Volume: theory against experiment

triclinic CaGe2O5
- calculated, PET-OMat-S (machine-learned potential): 11.85 Å³/atom
- calculated, r²SCAN: 11.36 Å³/atom
- calculated, DFT-LDA: 11.08 Å³/atom
- calculated, GGA-PBE: 11.85 Å³/atom
- calculated, HSE: 11.43 Å³/atom
- lab: 11.35 Å³/atom (diffraction)

C4H6HgN8 (I41/a)
- calculated, r²SCAN+rVV10: 10.69 Å³/atom
- lab: 11.12 Å³/atom (298 K, diffraction)

C3H6N6O (P21/c)
- calculated, r²SCAN+rVV10: 9.22 Å³/atom
- lab: 10.22 Å³/atom (295 K, diffraction)

C14H20N6NiS4 (P-1)
- calculated, r²SCAN+rVV10: 11.09 Å³/atom
- lab: 11.80 Å³/atom (293 K, diffraction)

half-Heusler ErNiSb (F-43m)
- calculated, HSE: 20.64 Å³/atom
- calculated, MACE-MPA-0 (machine-learned potential): 21.12 Å³/atom
- calculated, GGA-PBEsol: 20.41 Å³/atom
- calculated, GGA-PBE: 20.98 Å³/atom
- calculated, DFT-LDA: 19.83 Å³/atom
- lab: 20.55 Å³/atom (diffraction)

β1-NiZn (P4/mmm)
- calculated, GGA-PBEsol: 11.5 Å³/atom
- calculated, GGA-PBE: 12.1 Å³/atom
- calculated, MS2: 11.4 Å³/atom
- calculated, DFT-LDA: 11.02 Å³/atom
- calculated, r²SCAN: 11.56 Å³/atom
- lab: 12.19 Å³/atom (diffraction)

TbRu2Ge2 (I4/mmm)
- calculated, GGA-PBE: 18 Å³/atom
- calculated, r²SCAN: 17.64 Å³/atom
- lab: 17.55 Å³/atom (diffraction)
- lab: 17.60 Å³/atom (diffraction)

C2H5N11O2 (P-1)
- calculated, r²SCAN+D3(BJ)-ATM: 10.27 Å³/atom
- calculated, r²SCAN+D3(BJ): 10.17 Å³/atom
- calculated, r²SCAN+rVV10: 9.99 Å³/atom
- calculated, HSE06+D3: 10.48 Å³/atom
- calculated, rVV10: 10.29 Å³/atom
- lab: 10.44 Å³/atom (153 K, diffraction)

LaCuOSe (P4/nmm)
- calculated, r²SCAN+rVV10: 17.84 Å³/atom
- calculated, PBE0: 18.22 Å³/atom
- calculated, GGA-PBE: 18.37 Å³/atom
- calculated, HSE: 18.23 Å³/atom
- calculated, DFT-LDA: 16.9 Å³/atom
- lab: 18.19 Å³/atom (diffraction)

Gd2(BO3)F3 (P21/c)
- calculated, r²SCAN: 11.82 Å³/atom
- lab: 11.89 Å³/atom (diffraction)

(NH4)2FeF5·H2O (Pbcn)
- calculated, r²SCAN+U+rVV10: 8.66 Å³/atom
- lab: 8.93 Å³/atom (diffraction)

Ca2MgWO6 (P21/c)
- calculated, HSE: 11.57 Å³/atom
- calculated, GGA-PBE: 11.89 Å³/atom
- calculated, MACE-MPA-0 (machine-learned potential): 12.09 Å³/atom
- calculated, r²SCAN+U: 11.57 Å³/atom
- calculated, GGA-PBEsol: 11.52 Å³/atom
- lab: 11.60 Å³/atom (293 K, diffraction)

C6H10ClNO (C2/c)
- calculated, r²SCAN+rVV10: 9.05 Å³/atom
- lab: 9.79 Å³/atom (293 K, diffraction)

AgN3O4 (Pbca)
- calculated, r²SCAN: 12.3 Å³/atom
- lab: 12.30 Å³/atom (200 K, diffraction)

olivine-type Na2BeF4
- calculated, r²SCAN+rVV10: 12.05 Å³/atom
- calculated, r²SCAN0: 12.06 Å³/atom
- calculated, r²SCAN: 12.26 Å³/atom
- lab: 12.49 Å³/atom (diffraction)

C16H8F4I2N4 (P-1)
- calculated, r²SCAN+rVV10: 12.13 Å³/atom
- lab: 13.42 Å³/atom (100 K, diffraction)